Computed values

| Compound | Space group | Case | lab value | Functional | Remark | Result |
|---|---|---|---|---|---|---|
| HfTi4Se10 | P-3m1 | +1.2% biaxial strain in the (0001) plane | - | SCAN | - | average DOS within approximately ±0.4 eV of the Fermi level 0.217 states/eV per atom |
| Sn2GeSiO8 | Pmmm, #47 | - | - | rigid-ion Morse (force field) | - | G_Hill 119.2 GPa; aggregate Young's modulus Y (VRH) 308.6 GPa; Poisson's ratio (Hill) 0.295; polycrystalline longitudinal elastic wave velocity vl 8.137 km/s; polycrystalline shear wave velocity 4.388 km/s; elastic-constant Debye temperature TD 667.6 K |
| Hf2Ag | I4/mmm | +3% biaxial strain in the (001) plane | - | CHGNet 0.3.0 (machine-learned potential) | doubtful: it relaxed to a cell whose proportions differ from the given one's by over 8% | frequency of the lowest Γ-point optical mode (negative values denote imaginary frequencies) 68.48 cm^-1 |
| SrCaZr2O6 | P4/mmm, #123 | - | - | r²SCAN | - | electron band mass 0.52 m0 |
| CrNb3S6 | P6322, #182 | spins alternating (0001) planes | CrNb3S6 (hexagonal Nb3CoS6 type, P6322): a = 5.741, c = 12.101 Å (powder x-ray diffraction) | PBEsol | - | unit-cell parameter a 5.701 angstrom; lattice parameter c 11.89 angstrom; D_calc 5.190 g/cm³; mean distance to the closest neighbouring atom 2.390 angstrom |
| In4Ga3Sb6As | R3m, #160 | - | - | PET-OMat-S (machine-learned potential) | - | frequency of the lowest Γ-point optical mode (negative values denote imaginary frequencies) 21.14 cm^-1 |
| Ta3Nb2Ru5 | P2/m, #10 | +2.25% shear strain between [001] and [010] | - | PET-OMat-S (machine-learned potential) | - | strain energy 2.587 meV/atom; shear stress 2.279 GPa |
| Ti2IrNiSi2 | Pmn21, #31 | -3% biaxial strain in the (100) plane | - | PBEsol | - | average DOS within approximately ±0.4 eV of the Fermi level 0.650 states/eV per atom; strain energy 26.92 meV/atom; mean in-plane stress σ∥ (positive = tensile) -10.79 GPa |